With r²SCAN, we obtain for K₂PtBiAs (potassium platinum bismuth arsenide) (Amm2) a net spin moment of 0.0 μB per atom.

With r2SCAN+rVV10, we obtain for WMoS₄ (tungsten molybdenum sulfide) (Pm) a net spin moment of 0.0 μB per atom.

Calculations on VMo₂P₃ (vanadium molybdenum phosphide) (P6̄m2) with r²SCAN yield a shear modulus of 135 GPa and an E-modulus of 333 GPa.

With r²SCAN, we obtain for Hf₂ZnSb₂ (hafnium zinc antimonide) (Immm) a D_calc of 10.29 g/cm3, an E_coh per atom of 4.21 eV/atom and a density of states at the Fermi energy of 0.287 per eV per atom.

Calculations on Cs₅At₄Cl (P4/mmm) with r2SCAN+rVV10 yield a V/N of 47 Å3/atom.

Calculations on the La-Au-Sn compound LaAu₂Sn (P6₃/mmc) with r²SCAN yield an incompressibility of 85 GPa.

Calculations on Cu₄O₅ (copper oxide) (C2/m) with r²SCAN yield a largest local moment of 0.55 Bohr magnetons, a net magnetization of 0.00 T and a Fermi-level spin polarization magnitude of 0.0 %.

With r²SCAN, we obtain for the Gd-Os-Ir compound GdOsIr (Imma) a shear modulus of 65.1 GPa and an E-modulus of 177 GPa.

With HSEsol, we obtain for LaAcCu₂Te₄ (lanthanum actinium copper telluride) (C2/m) an E_form of -1.2 eV/atom.

With r2SCAN+rVV10, we obtain for Rb₂Sb₃ (rubidium antimonide) (Fmmm) a D_calc of 4.29 g/cm3, an E_compound − E_competing phases of 13 meV/atom and an E_coh per atom of 2.46 eV/atom.

Calculations on SmScAs (samarium scandium arsenide) (P4/nmm) with PBE yield a V/N of 23 Å3/atom.

With HSE06, we obtain for elpasolite Rb2NaYF6 (Fm-3m) a computed band gap of 8.9 eV.

Calculations on CsNaNpS₃ (cesium sodium neptunium sulfide) (Cmcm) with r²SCAN yield a V/N of 29 Å3/atom.

Calculations on KNa₅Nb₂O₈ (potassium sodium niobium oxide) (P1) with r²SCAN yield a D_calc of 2.92 g/cm3, an E_compound − E_competing phases of 50 meV/atom and an E_coh per atom of 4.99 eV/atom.

Calculations on Mn3Fe2B2 (Amm2) with PBE yield a largest local moment of 2.34 Bohr magnetons, a net magnetization of 1.51 T, a Fermi-level spin polarization magnitude of 46 % and a ferromagnetic stabilization energy relative to the lowest competing magnetic order of 18 meV per magnetic atom.

With r²SCAN, we obtain for Cs₂NaSb₃ (cesium sodium antimonide) (C2) a net spin moment of 0.0 μB per atom.

With r2SCAN+rVV10, we obtain for Be3CrO5H (P-3m1) an E_form of -2.6 eV/atom.

With r2SCAN+U, we obtain for KNi₂AsO₆ (P312) a net spin moment of 0.0 μB per atom.

With PBE, we obtain for the Ta-Re-Cu compound Ta₄Re₃Cu (Im3̄m) a net spin moment of 0.0 μB per atom.

Calculations on Rb₃YF₆ (rubidium yttrium fluoride) (P2₁/c) with PBEsol yield an E_form of -3.3 eV/atom.

With r²SCAN, we obtain for Li₃Mn₂Fe₃O₈ (lithium manganese iron oxide) (P4̄2m) an E_form of -1.9 eV/atom.

Calculations on NaSrRu₂O₆ (sodium strontium ruthenium oxide) (I4/mmm) with r²SCAN yield a D_calc of 5.87 g/cm3, an E_compound − E_competing phases of 12 meV/atom, an E_coh per atom of 4.97 eV/atom and a density of states at the Fermi energy of 0.15 per eV per atom.

With r²SCAN, we obtain for the Ac-In compound AcIn₃ (Pm3̄m) a V/N of 30 Å3/atom.

Calculations on Sr₂CoO₄ (strontium cobalt oxide) (P2₁) with r²SCAN yield a net spin moment of 0.0 μB per atom.

With r2SCAN+U, we obtain for Na₂Ni₂TiO₅ (sodium nickel titanium oxide) (Cm) a V/N of 10 Å3/atom.

Calculations on Ba₂SrY₄O₉ (barium strontium yttrium oxide) (R3) with r2SCAN, from the elastic constants yield a longitudinal elastic wave velocity of the polycrystalline aggregate of 5.85 km/s, a polycrystalline shear wave velocity v_s of 3.09 km/s and a Debye temperature θ_D calculated from elastic constants of 400 K.

Calculations on ThSnTe (thorium tin telluride) (I4/mmm) with PBE yield an E_form of -1.0 eV/atom.

With r²SCAN, we obtain for Nd2CuO4 (Cmce) (remark: 4f moments left out) a largest local moment of 0.51 Bohr magnetons, a net magnetization of 0.00 T and a ferromagnetic stabilization energy relative to the lowest competing magnetic order of -101 meV per magnetic atom. Experimentally, Nd2CuO4 (I4/mmm) has an ordered moment of 1.3 μB (for Nd, roughly, at 0.4 K, by neutron scattering, on a single crystal).

Calculations on PtGeF6 (R-3) with r²SCAN yield an E_form of -2.0 eV/atom.

Calculations on RbLuTeS (R3m) with HSE06 yield a computed band gap of 1.9 eV.

Calculations on BaPbBeO₄ (barium lead beryllium oxide) (Pnma) with r²SCAN yield an E_form of -2.1 eV/atom.

Calculations on MnSb₂S₄ (P2₁/m) with r2SCAN+rVV10 yield a V/N of 23 Å3/atom. In the lab, MnSb2S4 (Pnma) shows a volume of 22.45 Å³/atom (diffraction).